Computed values

chalcopyrite lithium gallium diselenide, (110) slab, 4.2 Å film by HSE06@PBE → VBM depth below vacuum 6.67 eV
cotunnite-type calcium dihydride (Pnma), (100) slab, 14.8 Å film by r²SCAN+D4 → VBM depth below vacuum 5.65 eV
monoclinic Ge2BiSbTe5 (Cm), (010) slab, 12.1 Å film by LAK → VBM depth below vacuum 4.43 eV
InGa2P2Sb (I-4m2), (100) surface, 8.2 Å film by GGA-PBEsol → VBM depth below vacuum 4.70 eV
cadmium(II) telluride (CdTe), (110)-oriented film, about 12 Å thick, with S for the outermost Te by GGA-PBE → VBM depth below vacuum 5.42 eV
Cd2I2BrCl, two-dimensional structure by r²SCAN+D3(BJ) → VBM depth below vacuum 6.72 eV
monoclinic OsSbSe (P21/c), (010) slab, 12.6 Å film by PBE0@PBE → VBM depth below vacuum 5.34 eV
Sb2Te3 (Pnma), sheet, 2 layers by optB86b-vdW → VBM depth below vacuum 4.75 eV
gallium monoselenide (GaSe), two-dimensional structure by GGA-PBE → VBM depth below vacuum 5.83 eV
tetragonal Cs3BrI2 (P4/mmm), (110) slab, 9.4 Å film by GGA-PBEsol → VBM depth below vacuum 5.03 eV
trigonal gallium aluminum nitride GaAlN2 (P3m1), (11-20) slab, 6.3 Å film by GGA-PBEsol → VBM depth below vacuum 5.91 eV
hafnium zirconate (HfZrO4), two-dimensional structure by optB88-vdW → VBM depth below vacuum 7.93 eV
zinc-blende boron monoarsenide, (110) slab, 10.1 Å film by GGA-PBEsol → VBM depth below vacuum 5.16 eV
lithium fluoride (LiF), (110) slab, 12.9 Å film by GGA-PBE → VBM depth below vacuum 7.20 eV [measured: LiF (Fm-3m): ionisation energy 12.3 eV (approximate; called work function, vacuum level to valence band top)]
HfTiSSe3 (Pm), sheet, 1 layer by r²SCAN+rVV10 → VBM depth below vacuum 5.54 eV
zinc monoxide (ZnO), (10-10) slab, 11.2 Å film by GGA-PBE → VBM depth below vacuum 5.78 eV [measured: ionisation energy 7.82 eV ((10-10) face)]
rhombohedral sodium bismuth disulfide (NaBiS2) (R-3m), (11-20) slab, 8.0 Å film by DFT-LDA → VBM depth below vacuum 4.98 eV
InGaS2 (R3m), sheet, 2 layers by HSE06@PBE (remark: doubtful) → VBM depth below vacuum 6.79 eV
rock-salt BaSe (Fm-3m), (110) surface, 11.6 Å film by GGA-PBEsol → VBM depth below vacuum 3.79 eV [measured: BaSe (cubic, Fm-3m): ionisation energy 4.7 eV (298 K, photoelectric threshold)]
monoclinic lead tin oxide Pb3SnO4 (Pm), two-dimensional structure, 2 layers by PBE+D3(BJ) (remark: doubtful) → VBM depth below vacuum 4.89 eV
trisilicon tetranitride (Si3N4), (0001)-oriented film, about 7 Å thick, with Sb for the outermost N by PBE+D3(BJ) → VBM depth below vacuum 5.20 eV
rhombohedral InAlPSb (R3m), (11-20) slab, 10.7 Å film by HSE06@PBE → VBM depth below vacuum 5.33 eV
orthorhombic ditantalum pentoxide (Ta2O5) (Cmmm), (110) slab, 11.0 Å film by GGA-PBEsol → VBM depth below vacuum 6.55 eV
orthorhombic Cd2Hg3Se2Te3 (Imm2), (100) slab, 6.8 Å film by GGA-PBEsol → VBM depth below vacuum 5.01 eV
trigonal silver copper bromide AgCuBr2 (P3m1), (11-20) slab, 4.2 Å film by DFT-LDA → VBM depth below vacuum 5.00 eV
Bi3SbTe6, neutral Te vacancy (site 5 of 6) in a sheet, 20-atom cell by GGA-PBEsol (remark: doubtful) → VBM depth below vacuum 4.74 eV
Bi5SbTe8Se, two-dimensional structure by GGA-PBEsol (remark: doubtful) → VBM depth below vacuum 5.34 eV
chalcopyrite MgSiN2 (I-42d), (110) surface, 8.2 Å film by GGA-PBEsol → VBM depth below vacuum 5.35 eV
monoclinic HfO2 (P21/c), (010) surface, 7.7 Å film by HSE06@PBE → VBM depth below vacuum 4.97 eV
In3Ga3Sb2As4 (Cm), (010) surface, 12.8 Å film by r2SCAN meta-GGA → VBM depth below vacuum 4.78 eV
ScAlO3 (R3c), (11-20) surface, 5.1 Å film by GGA-PBE → VBM depth below vacuum 6.57 eV
B2NP (R3m), (11-20) surface, 8.7 Å film by HSE06@PBE → VBM depth below vacuum 5.22 eV